According to PET-OMat-S+D3(BJ) (machine-learned potential), Hf1 S1 Se3 Sn1 (space group Cm) has a volume of 24.5 Å3/atom.
At the r²SCAN+D3(BJ) level, Hg1 Mg2 S4 Zn1 (space group P3m1) shows a volume of 22.3 Å3/atom.
According to r²SCAN+D3(BJ), Bi1 S1 Sb3 Te5 (space group Pm) has a volume of 32.1 Å3/atom.
At the HISS level, Ca1 Ir4 Y1 (space group F-43m) (biaxially strained by +1% in the (001) plane) shows a volume of 17.7 Å3/atom.
At the r2SCAN level, Mn4 Ni1 Pd3 (space group P4/mmm) shows a volume of 14.4 Å3/atom.
According to HSE06, Al1 Cu1 (space group P4/mmm) (remark: doubtful: this method may have relaxed the cell to another structure than the given one) has a volume of 13.5 Å3/atom. In the lab, Al1 Cu1 (C2/m) shows a volume of 14.03 Å³/atom (diffraction).
At the r2SCAN level, MgTiTa (space group P4/nmm) shows a volume of 19.2 Å3/atom.
At the LDA level, Cs2RbNbSe3Te (space group Cm) shows a volume of 36.3 Å3/atom.
At the PBEsol level, Cd2MgTe3 (space group Imm2) shows a volume of 33.9 Å3/atom.
According to HSE03, Ge3 Si1 Ta4 Ti4 (space group Amm2) has a volume of 16.8 Å3/atom.
At the PBEsol level, Ca2 S1 Sb2 Sr2 (space group I4/mmm) shows a volume of 31.9 Å3/atom.
According to vdW-DF-cx, As1 Ca1 Cd1 Sb1 Sr1 (space group Cmc21) has a volume of 28.5 Å3/atom.
At the r2SCAN level, RbGaPH (space group P63mc) shows a volume of 21.5 Å3/atom.
At the r2SCAN level, As1 I1 O2 Pb1 (space group Cmcm) shows a volume of 21.1 Å3/atom.
According to r2SCAN, Ba1 In1 Pd1 Zn2 (space group Imm2) (at 2 gigapascals) has a volume of 22.7 Å3/atom.
At the r2SCAN level, delafossite CuInO2 (space group R-3m) shows a volume of 13.8 Å3/atom. In experiments on it, the volume is 13.60 Å³/atom (diffraction).
According to LDA, Ba3 Ga1 O1 (space group Pm-3m) has a volume of 30.0 Å3/atom.
According to HSE06, C1 S2 Sc4 (space group Cmmm) has a volume of 18.2 Å3/atom.
According to PBEsol, ringwoodite (dimagnesium silicate) (biaxially strained by +1% in the (110) plane) has a volume of 9.6 Å3/atom. As measured, unstrained Mg2SiO4 (Fd-3m) has a volume of 9.36 Å³/atom (diffraction).
According to AM05, Mg2 Pd3 Sc1 (space group P4/mmm) has a volume of 16.3 Å3/atom.
At the PBEsol level, NiAg5 (space group Cmmm) (-0.75% biaxial strain in the (001) plane) shows a volume of 15.5 Å3/atom.
According to HSE06, Ag1 Sb1 Sn1 (space group F-43m) (+1.5% uniaxial strain parallel to [001]) has a volume of 26.4 Å3/atom.
According to PET-MAD-S 1.6 (machine-learned potential), Al1 Ga1 N4 Y2 (space group C2/m) has a volume of 11.6 Å3/atom.
According to PET-MAD-S 1.6 (machine-learned potential), Mo1 Si1 Ta1 (space group Ima2) has a volume of 15.2 Å3/atom.